First-principles data

At the PET-OMAD, Reuss's bound at 300 K, on a structure that the potential relaxed and DFT didn't level, AuIn2 in Fm-3m shows a bulk modulus of 61 GPa.
According to DFT-HSE06, CsGdTe3Zn in Cmcm (geometry: r2SCAN-rVV10) has a calculated band gap of 2.13 eV. Measurements on it find a band gap of 2.12 eV (orthorhombic, approximate).
According to HSE06+D3, anti-ReO3 cuprous nitride has a lattice constant a of 3.766 Å. When it is measured, a = 3.813 Å (anti-ReO3 type).
According to BLYP, Ca4LaO(BO3)3 (LaCOB) in Cm has a bulk modulus of 88 GPa.
At the HSE06+D3 level, Ag2PdO2 in Immm shows a volume of 13.2 Å³ per atom. As measured, it has a volume of 13.56 Å³/atom (diffraction).
According to rVV10, CrC6O6 in Pnma has a volume of 14.7 Å³ per atom. Measurements on it find a volume of 15.90 Å³/atom (diffraction).
At the r2SCAN+rVV10, corrected for spin-orbit coupling level, AsI3 (arsenic(III) iodide) in R-3 shows a formation energy of -0.19 eV per atom. Experimentally, it has a formation enthalpy of -58.2 kJ/mol (D0_5, trigonal, 298 K).
At the MS2 level, hexagonal close-packed titanium shows an elastic constant C33 of 212 GPa, an elastic constant C44 of 58.2 GPa and an elastic constant C66 of 60.9 GPa. When it is measured, the C33 is 180.7 GPa (hcp, single crystal, 298 K), the C44 is 46.5 GPa (single crystal) and the C66 is 35.2 GPa (single crystal).
According to BEEF-vdW, CuFeSe2 (copper iron selenide) in P-42m (remark: in its own antiferromagnetic order) has a net magnetic moment of 0.00 μB per atom.
At the HSEsol level, cubic Laves phase Al2Gd shows a lattice constant a of 7.849 Å. As measured, it has a = 7.906 Å (Cu2Mg type).
At the SCAN level, Ca3Cr2O12Si3 in Ia-3d shows a spin moment of Cr of 2.42 μB.
At the DFT-PBE level, Ca2Ge (dicalcium germanide) in Pnma shows a lattice constant a of 7.671 Å, a lattice constant b of 4.856 Å and a lattice constant c of 9.084 Å. In experiments on Ca2Ge (Pnma), a = 7.734, b = 4.834, c = 9.069 Å (diffraction, on the paper's own axes).
At the QSGW with the vertex level, Br5RbSn2 in I4/mcm (geometry: r2SCAN-rVV10) shows a calculated band gap of 4.37 eV. In the lab, it shows an optical gap of 3.2 eV (powder, optical spectroscopy).
At the LAK level, rock-salt ScN in Fm-3m shows a formation energy of -2.06 eV per atom. In the lab, it shows a formation enthalpy of -75 kcal/mol (298 K).
At the rVV10 level, K3Cr2P3S12 in P21/c (remark: it relaxed far from the starting structure; in its own antiferromagnetic order) shows a net magnetic moment of 0.00 μB per atom.
According to RPBE, C15 Laves phase TaV2 has a net magnetic moment of 0.00 μB per atom.
At the optB86b-vdW level, AlPd2 in Pnma shows a formation energy of -0.83 eV per atom.
According to r2SCAN0, CuNb2Se12Tl3 in P2_1/c has a calculated least direct gap of 2.61 eV.
At the DFT-PBE level, bcc iron shows a longitudinal speed of sound of 6.18 km/s, a transverse speed of sound of 3.26 km/s and a Debye temperature of 481 K. In the lab, it shows a longitudinal speed of sound of 5900 m/s, or 5.9 km/s (typical value), a transverse speed of sound of 3.24 km/s (polycrystal, 295 K) and a Debye temperature of 470 K (α, bulk).
According to DFT-PBEsol, zinc-blende silicon carbide (remark: of the electrons alone, at long wavelengths) has a refractive index of 2.66 and a birefringence of 0.000. When it is measured, the refractive index is 2.64 (3C, at 620 nm, 293 K). When SiC (α (4H or 6H)) is measured, the size of the birefringence is 0.043 (single crystal, at 589 nm).
At the r2SCAN+D3 level, Cs2MgSe8Sn3 in P2_12_12_1 shows a calculated least direct gap of 1.71 eV. In the lab, it shows a band gap of 1.92 eV (orthorhombic).
According to B3LYP, FeSi-type manganese monosilicide (remark: in its own antiferromagnetic order) has a net magnetic moment of 0.00 μB per atom. Experiment gives it a saturation moment per atom of 0.2 μB (cubic B20, single crystal, SQUID magnetometry).
At the r2SCANh level, CsHgSe3Y in Cmcm shows a lattice constant a of 4.268 Å, a lattice constant b of 16.116 Å and a lattice constant c of 11.112 Å. Experiment gives CsHgSe3Y (Cmcm) a = 4.223, b = 15.839, c = 10.997 Å (153 K, diffraction, on the paper's own axes).
At the r2SCANh level, Be in P63/mmc shows an isotropic shear modulus of 166 GPa, an isotropic Young's modulus of 346 GPa, an isotropic Poisson's ratio of 0.0392, an elastic constant C11 of 320 GPa, an elastic constant C12 of 34.9 GPa and an elastic constant C13 of 2.3 GPa. As measured, it has a shear modulus of 143 GPa (hcp), a Young's modulus of 287 GPa (298 K, I-70 grade), a Poisson's ratio of 0.08 (I-70A commercial grade), a C11 of 292 GPa (single crystal), a C12 of 26.7 GPa (single crystal, 298 K, adiabatic) and a C13 of 14 GPa (single crystal, 300 K).